Simulation summary

We ran GGA-PBEsol on Ni$_{4}$Pd$_{4}$Co (#139) and found that its atomic volume is 12 Å³/atom.

We ran PET-MAD-S 1.6 (machine-learned potential) on SnRh$_{3}$ (#69) and found that its atomic volume is 15 Å³/atom.

We ran EAM (force field) on Al$_{2}$Pd$_{6}$Pt$_{5}$Ni$_{3}$ (#5) and found that its atomic volume is 14 Å³/atom.

We ran GFN1-xTB (tight binding) on beta-CdAg$_{2}$I$_{4}$ (#121) and found that its atomic volume is 38 Å³/atom.

When Al$_{5}$Ni$_{4}$Rh (#123) is calculated with MACE-MPA-0 (machine-learned potential), the atomic volume is 12 Å³/atom.

When Au$_{2}$RbCsSSe (#6) is calculated with GGA-PBEsol (remark: doubtful: it relaxed to a cell whose proportions differ from the given one's by over 8%), the atomic volume is 36 Å³/atom.

When Al$_{6}$Cu$_{3}$Mn (#156) is calculated with r²SCAN, the atomic volume is 15 Å³/atom.

When Pb$_{2}$Nb (#70) is calculated with r²SCAN, the atomic volume is 24 Å³/atom.

When Pt$_{2}$CoSi$_{3}$ (#11) is calculated with PET-OMat-S (machine-learned potential), the atomic volume is 14 Å³/atom.

We ran MACE-MPA-0 (machine-learned potential) on Fe$_{2}$AlV (#22) and found that its atomic volume is 12 Å³/atom.

When W$_{3}$PN$_{2}$ (#190) is calculated with r²SCAN, the atomic volume is 12 Å³/atom.

When Mg6S5Se (R3) is calculated with HSE, the atomic volume is 23 Å³/atom.

We ran r2SCAN+rVV10 on CdRb$_{2}$F$_{4}$ (#139) and found that its atomic volume is 19 Å³/atom.

When Sn$_{2}$AgRh$_{2}$ (#127) is calculated with MACE-MPA-0 (machine-learned potential), the atomic volume is 18 Å³/atom.

We ran SevenNet-0 (machine-learned potential) on LaY$_{6}$SbO$_{12}$ (#148) and found that its atomic volume is 16 Å³/atom.

When Pt$_{6}$Mg$_{2}$B (#225) is calculated with GGA-PBEsol, the atomic volume is 14 Å³/atom.

When BiNb$_{4}$Zr$_{4}$Sb$_{3}$ (#38) is calculated with GGA-PBEsol, the atomic volume is 21 Å³/atom.

We ran r²SCAN on GaYF$_{6}$ (#225) and found that its atomic volume is 17 Å³/atom.

We ran r²SCAN on Al$_{3}$NiPt$_{2}$Ti$_{3}$ (#189) and found that its atomic volume is 15 Å³/atom.

We ran GGA-PBEsol on AuCuAg$_{5}$ (#10) and found that its atomic volume is 16 Å³/atom.

We ran TM on CuI$_{2}$Br (#11) and found that its atomic volume is 30 Å³/atom.

When IrPt2B2 (C2/m) is calculated with PET-OMat-S (machine-learned potential), the atomic volume is 12 Å³/atom.

When Pd$_{3}$Np (#194) is calculated with GGA-PBEsol, the atomic volume is 17 Å³/atom. Experimentally, Pd3Np (Pm-3m) has a volume of 16.84 Å³/atom (diffraction).

When GaAl$_{3}$Pd$_{10}$Mg$_{2}$ (#38) is calculated with SG4, the atomic volume is 15 Å³/atom.